scandium copper aluminum oxide (ScCu<sub>2</sub>AlO<sub>4</sub>) (P-3m1) by SevenNet-l3i5 (machine-learned potential) → softest optical mode frequency at q = 0 (negative if unstable) 61.19 cm⁻¹
KNaNbO<sub>6</sub>Ta (R3) by SevenNet-l3i5 (machine-learned potential) (remark: doubtful) → softest optical mode frequency at q = 0 (negative if unstable) 39.23 cm⁻¹
ceria (cerium dioxide) (Fm-3m), (001) in-plane biaxial strain of -1% by DFT (PBEsol) → softest optical mode frequency at q = 0 (negative if unstable) 290.5 cm⁻¹, orientationally averaged electronic relative permittivity ε<sub>r</sub>,∞ 7.771, direction-averaged n(0) 2.788, signed birefringence (n<sub>ε</sub> − n<sub>ω</sub>) 0.018; vs experimental value: unstrained CeO2 (Fm-3m): electronic permittivity = 5.31 (single crystal, transmissivity and reflectivity); unstrained CeO2 (fluorite, Fm-3m): refractive index = 2.2 (infrared)
rhombohedral antimony, (0001) in-plane biaxial strain of -2.4% by PBE+D3 → softest optical mode frequency at q = 0 (negative if unstable) 116.7 cm⁻¹
Al<sub>2</sub>As<sub>3</sub>Ga<sub>3</sub>N<sub>2</sub> (Imm2) by PET-MAD-S 1.6 (machine-learned potential) → softest optical mode frequency at q = 0 (negative if unstable) 82.20 cm⁻¹
intermetallic TlNa<sub>2</sub> (P6/mmm) by PET-OMAD-S (machine-learned potential) → softest optical mode frequency at q = 0 (negative if unstable) -45.83 cm⁻¹
tantalum arsenide (TaAs) (I4<sub>1</sub>md), (001) in-plane biaxial strain of +0.5% by MACE-MPA-0 (machine-learned potential) → softest optical mode frequency at q = 0 (negative if unstable) 111.0 cm⁻¹
magnesium cadmium zinc telluride (Mg<sub>2</sub>Cd<sub>2</sub>Zn<sub>3</sub>Te<sub>7</sub>) (R3m) by SevenNet-0+D3(BJ) (machine-learned potential) → softest optical mode frequency at q = 0 (negative if unstable) 16.23 cm⁻¹
intermetallic Co<sub>2</sub>NiAl (Fm-3m), external pressure of 6 GPa by DFT (PBEsol) → softest optical mode frequency at q = 0 (negative if unstable) 224.5 cm⁻¹
copper chromium titanium selenide (CuCrTiSe<sub>4</sub>) (Ima2) by MACE-MPA-0 (machine-learned potential) (remark: doubtful) → softest optical mode frequency at q = 0 (negative if unstable) 39.33 cm⁻¹
tin germanide (SnGe<sub>3</sub>) (P-3m1), (0001) in-plane biaxial strain of +1.5% by PET-OMAD-S (machine-learned potential) → softest optical mode frequency at q = 0 (negative if unstable) 30.35 cm⁻¹
intermetallic NbCo<sub>2</sub>Ru (P4/mmm) by SevenNet-0 (machine-learned potential) → softest optical mode frequency at q = 0 (negative if unstable) 90.28 cm⁻¹